Formula	Space group	Case	Functional	Remark	Result	expt.
Sr2CuWO6	I4/m	+0.75% biaxial strain in the (100) plane	GGA-PBEsol	-	DOS near E_F (about ±0.2 eV) 0.305 states/eV per atom; ΔE vs. the undeformed cell 0.786 meV per atom; direction-averaged in-plane stress σ_ip (positive for tension) 1.673 GPa	-
rhombohedral ordered Cd₀.₇₅Hg₀.₂₅S₀.₅Se₀.₅	R3m	+1.6% biaxial strain in the (11-20) plane	r²SCAN	-	volume 28 Å³/atom	-
tetragonal S	I4/mmm	-	HISS	-	DOS near E_F (about ±0.2 eV) 0.262 states/eV per atom; Fermi velocity averaged over the Fermi surface 10.94 10⁵ m/s	-
rhombohedral strontium calcium aluminum oxide SrCa₂Al₄O₉	R32	-	evGW0@r2SCAN	-	theoretical bandgap energy 5.3 eV	-
BaRhIrSn2	I-4m2	+2.4% biaxial strain in the (100) plane	SCAN	-	DOS near E_F (about ±0.2 eV) 0.345 states/eV per atom	-
hexagonal hafnium indium nitride Hf₂InN	P6₃/mmc	-	SevenNet-0 (machine-learned potential)	without LO-TO splitting	top zone-centre optical mode 420 cm⁻¹	-
monoclinic nickel tungsten oxide NiWO₄	P2/c	-	HSE	-	max. atomic spin moment m_s 1.741 μ_B	ordered moment = 2.25 μB (single crystal, for Ni, single-crystal neutron diffraction)
FrK2Au3Sb2	R-3m	-	PET-MAD-S 1.6 (machine-learned potential)	-	lowest zone-centre optic mode frequency (negative when imaginary) 33.54 cm⁻¹	-
rhombohedral AsP₃	R3m	-0.75% biaxial strain in the (0001) plane	r2SCAN+D3(BJ)	-	optical reflectivity at a wavelength of 589 nm 31.99 %; n(589 nm) 3.505; k at 589 nm 0.567; n(193 nm) 1.556; k at 193 nm 2.398	-
monoclinic C₄H₆N₆O₃	C2/c	at 2 GPa	DFT-LDA	-	theoretical bandgap energy 2.2 eV	-
trigonal LaLuCu₂Ni₂ intermetallic	P3̄m1	-	HSE	-	theoretical bandgap energy 0.0 eV	-
hexagonal lanthanum copper tin selenide La₃CuSnSe₇	P6₃	-1% biaxial strain in the (0001) plane	r²SCAN	-	volume 27 Å³/atom	-